DFT results

According to PET-OMat-S (machine-learned potential), Zr6MnSnPb in P-6 has a volume of 21.9 Å³/atom.
According to r2SCAN, O substituting for S (next to 1 Ag, 2 Sc and 1 Zr) in ScAgZrS4 in Imma, No. 74 (on 1 of 16 sublattice sites) has a lattice constant a of 7.568 Å, a lattice constant b of 7.491 Å, a lattice constant c of 10.67 Å, a mean distance from the doped site to its 4 nearest neighbours of 2.298 Å and a change in volume per atom of -2.293 %.
At the r2SCAN level, MgPbSnS3(11-20) surface in P3m1, No. 156 (4.0 Å thick film) shows an ionization energy of 5.27 eV.
At the r2SCAN+SOC level, BaScAuSe3(010) surface in P21/m, No. 11 (10.2 Å thick film) shows an electron affinity of 3.84 eV.
According to PET-OMAD-S (machine-learned potential), a neutral In-on-Zr antisite (8-fold site) in Zr5In3 in P63/mcm (32-atom cell, Zr-rich) has a formation energy of 1.27 eV.
According to HSE12, Zr3Ru2Si4 in C2/m has a density of states within about 0.2 eV of the Fermi level of 0.296 states/eV per atom.
At the LDA level, a 2D slab of In5GaTeSe5 (remark: doubtful) shows an ionization energy of 5.87 eV.
According to r2SCAN, TiPtAu in I4mm has a density of states within about 0.2 eV of the Fermi level of 0.431 states/eV per atom and a mean Fermi velocity of 4.384 10⁵ m/s.
At the PBEsol level, a neutral Ti vacancy in BaLaTi2O6 in P4/mmm (30-atom cell, from the pure elements) shows a formation energy of 6.64 eV.
At the r2SCAN level, ordered In0.2Al0.8As0.4Sb0.6(010) surface in Cm, No. 8 (8.5 Å thick film) shows a calculated smallest direct gap of 1.397 eV.
At the r2SCAN-L level, a neutral missing Hf atom (site 2 of 3) in ordered Hf2.5Zr0.5CN2 in P-3m1, No. 164 (36-site supercell) shows a density of states within about 0.4 eV of the Fermi level of 0.228 states/eV per atom.
At the PET-OMat-S (machine-learned potential) level, Ti8Cd2CuAg in Pmm2, No. 25 (remark: doubtful: it relaxed to a cell whose proportions differ from the given one's by over 8%) shows a formation energy of -0.07 eV/atom.
According to LDA, ZrGeO4 in I41/amd, No. 141 has a volume of 11.5 Å³/atom. When ZrGeO4 (I41/a) is measured, the volume is 10.41 Å³/atom (diffraction).
At the SG4 level, Sr substituting for Ba (site 2 of 3) in Ba5La3S8 in R-3m, No. 166 (on 1 of 10 sublattice sites) shows a density of states within about 0.4 eV of the Fermi level of 0.349 states/eV per atom.
At the r2SCAN+D3(BJ) level, Ti substituting for In in Bi2Te3-type In2Te3 (on 1 of 14 sublattice sites) shows a substitution energy of -1.10 eV.
According to HSE06, Zr2IrNi3Si4 in P-4m2, No. 115 has a density of states within about 0.4 eV of the Fermi level of 0.279 states/eV per atom.
At the HSE06 level, YAgCuIn(110) surface in F-43m, No. 216 (9.5 Å thick film) shows a density of states within about 0.2 eV of the Fermi level of 0.432 states/eV per atom.
According to r2SCAN, Al2MoO6(100) surface in P42/mnm, No. 136 (4.5 Å thick film) has a surface energy of 1.18 J/m2.
At the MEAM (force field) level, the (110) surface of MoPd8 in I4/mmm (5.8 Å film) shows a surface energy of 1.66 J/m2.
At the PBEsol level, Ru substituting for Ge in alpha-GeTe (on 1 of 16 sublattice sites) shows a calculated gap between filled and empty levels of 0.000 eV.
According to revTPSS, AuAsTe in Pnma, No. 62 has a density of states within about 0.4 eV of the Fermi level of 0.298 states/eV per atom.
At the EAM (force field) level, FePd2Cu(110) surface in P4/mmm, No. 123 (3.8 Å thick film) shows a surface energy of 1.70 J/m2.
According to PET-OMAD-S (machine-learned potential), Y2SbTe in P4/mmm has a shear modulus (Hill average) of 31.00 GPa, a Young's modulus (Hill average) of 80.06 GPa, an elastic constant C11 of 104.0 GPa, an elastic constant C12 of 74.16 GPa, an elastic constant C13 of 13.00 GPa and an elastic constant C33 of 167.4 GPa.
At the r2SCAN+D3(BJ) level, Sb substituting for S (site 1 of 6) in BiAs3S6 in P21/m, No. 11 (on 1 of 24 sublattice sites) (remark: doubtful) shows a substitution energy of 0.88 eV.
At the N12 level, Hf6Ta4Ga5Ge in C2/m, No. 12 (near configuration) (remark: doubtful: it includes the strain energy of another functional's geometry) shows an interaction energy of the pair (negative for attraction) of 0.025 eV.
At the r2SCAN level, BaHfAs2(11-20) surface in R-3m, No. 166 (6.0 Å thick film) shows a surface energy of 0.93 J/m2.
At the r2SCAN level, IrPd3 in I4/mmm, No. 139 shows a volume of 14.6 Å³/atom.
At the PBEsol level, SbAs2Se6(010) surface in C2/c, No. 15 (10.4 Å thick film) shows a surface energy of 0.24 J/m2.
According to PET-OMAD-S (machine-learned potential), Ba4Zn in I4/m, No. 87 has a volume of 46.9 Å³/atom.
At the LDA level, Ag2In in Pnma, No. 62 shows a density of states within about 0.4 eV of the Fermi level of 0.292 states/eV per atom.
According to LDA, a 2D slab of HfTeSe4 in P2/m, No. 10 (thickness of 3 layers) has a mean electron effective mass of 0.15 m_e.
According to HSE06, P substituting for N in Ca3WN3 in P63/m, No. 176 (on 1 of 12 sublattice sites) has a substitution energy of 0.93 eV.